First-principles data

KYNi$_{3}$As$_{3}$O (P4/mmm); r2SCAN; heat of formation: -1.14 eV/atom
PtAl (P6$_{3}$/mmc); r2SCAN; heat of formation: -0.96 eV/atom [expt.: PtAl (P213): formation enthalpy = -199.9 kJ/mol (quoted from the de Boer and Pretorius compilations)]
ReGe$_{2}$ (I4/mmm); r2SCAN; heat of formation: 0.28 eV/atom [expt.: ReGe2 (phase not stated): formation enthalpy = -8.37 kJ/mol (vapor-tension measurements)]
Na$_{2}$Dy$_{3}$O(BO$_{3}$)$_{3}$ (Cm); r2SCAN; heat of formation: -3.11 eV/atom
Nb$_{4}$C$_{2}$PS$_{2}$ (R3m); r2SCAN+rVV10; heat of formation: -1.00 eV/atom
Rb$_{2}$ZrPdAs$_{2}$ (P4$_{2}$/nmc); r2SCAN+rVV10; heat of formation: -0.82 eV/atom
YThP$_{2}$ (Pmmn); r2SCAN; heat of formation: -1.81 eV/atom
ScPd4H2 (I4/m); r2SCAN; heat of formation: -0.43 eV/atom
Y2WSiO8 (I-4); HSE06; heat of formation: -3.06 eV/atom
AcGaO (Cmcm); r2SCAN+rVV10; heat of formation: -2.25 eV/atom
Al$_{5}$Sb$_{3}$Te$_{2}$ (P3m1); r2SCAN+rVV10; heat of formation: -0.28 eV/atom
KTaNbO$_{5}$ (Amm2); r2SCAN+rVV10; heat of formation: -2.87 eV/atom
Li$_{3}$CuSn (R3m); r2SCAN+rVV10; heat of formation: -0.29 eV/atom
CaPd$_{2}$As$_{2}$ (P4/mmm); r2SCAN; heat of formation: -0.77 eV/atom
HfS$_{2}$ (Pnma); r2SCAN+rVV10; heat of formation: -1.77 eV/atom
Mo$_{3}$Te$_{2}$S$_{4}$ (Cmcm); r2SCAN+rVV10; heat of formation: -0.75 eV/atom
CdGe$_{5}$Te$_{6}$ (R3m), non-spin-polarized; r2SCAN+rVV10; heat of formation: -0.09 eV/atom
Mg$_{4}$BeSi$_{10}$O$_{25}$ (Cc); r2SCAN; heat of formation: -3.00 eV/atom
TlGeF$_{3}$ (Cm); rev-vdW-DF2; heat of formation: -2.06 eV/atom
Zr$_{2}$NbSi (I$\bar{4}$); r2SCAN; heat of formation: -0.51 eV/atom
CdI2-type GeI2 (P-3m1); rev-vdW-DF2; heat of formation: -0.35 eV/atom [expt.: formation enthalpy = -92 kJ/mol (298 K)]
BaCaAl2Si2 (P-6m2); r2SCAN; heat of formation: -0.46 eV/atom
C49 ZrSi$_{2}$; r2SCAN; heat of formation: -0.66 eV/atom [expt.: formation enthalpy = -162 kJ/mol]
TaHS2 (P63/mmc); rev-vdW-DF2; heat of formation: -0.94 eV/atom